First-principles data

BaCaCuLa2 in P4/mmm; PET-OMAD-S (machine-learned potential) (remark: without LO-TO splitting); highest optical phonon frequency at Γ: 202 cm^-1
ZnAl2B6 in P6/mmm, on the lattice of MgAl2B6; rSCAN; electronic density of states near the Fermi level (within about 0.2 eV): 0.091 states/eV per atom
GaNbPt in F-43m, +1% [001] uniaxial strain; PBEsol; atomic volume: 18.0 Å^3/atom
GaHfZn in Imma; PET-OMat-S (machine-learned potential); Hill-averaged shear modulus GH: 73.44 GPa; Young's modulus E in the Hill approximation: 180.8 GPa; Poisson's ratio νH in the Hill approximation: 0.231; speed of sound (longitudinal, polycrystalline): 4.491 km s⁻¹; transverse sound velocity vt of the polycrystalline aggregate: 2.657 km s⁻¹; Debye temperature derived from elastic moduli: 342.9 K
AgCa2Zn in P4/mmm; HSE06; calculated band-gap energy: 0.00 eV
CdZnO2 in Pmn21; r2SCAN (remark: without LO-TO splitting); highest optical phonon frequency at Γ: 543 cm^-1
WC-type molybdenum monocarbide, under biaxial strain of -2% in the (0001) plane; r2SCAN; out-of-plane strain normal to (0001): 0.788 %
La3S3Sc2Se3Y in Cm; PBEsol; electronic density of states near the Fermi level (within about 0.4 eV): 0.490 states/eV per atom; Hill-averaged shear modulus GH: 41.90 GPa; Young's modulus E in the Hill approximation: 108.3 GPa; Poisson's ratio νH in the Hill approximation: 0.293; speed of sound (longitudinal, polycrystalline): 5.002 km s⁻¹; transverse sound velocity vt of the polycrystalline aggregate: 2.707 km s⁻¹
PdPtF6 in R-3; r2SCAN (remark: doubtful: two programs disagree under PBEsol); unit-cell edge length a: 5.034 angstrom [expt.: a = 5.038, c = 14.316 Å (single crystal, X-ray diffraction)]
HgMgSe4Zn2 in I-42m; r2SCAN; orientationally averaged effective hole mass (harmonic average): 0.312 m0
AgAuCuZn in F-43m; RPA@r²SCAN; E_form: -0.12 eV atom⁻¹
CrMo2S2Se4 in P3m1; r²SCAN+rVV10 (remark: not the ground state; doubtful; without LO-TO splitting); highest optical phonon frequency at Γ: 466 cm^-1
Al3Ta2 in P4/m; optB88-vdW; E_form: -0.24 eV atom⁻¹ [expt.: Al3Ta2 (phase not stated): formation enthalpy -94.6 kJ/mol (298 K, Knudsen effusion mass spectrometry)]
HfInIrRu in F-43m; PET-OMAD-S (machine-learned potential) (remark: without LO-TO splitting); highest optical phonon frequency at Γ: 197 cm^-1
Ge6Ta2Zr in C222; SevenNet-l3i5 (machine-learned potential); bulk modulus: 126 GPa
AgCoCuTi in P4mm; PET-OMat-S (machine-learned potential); E_form: -0.05 eV atom⁻¹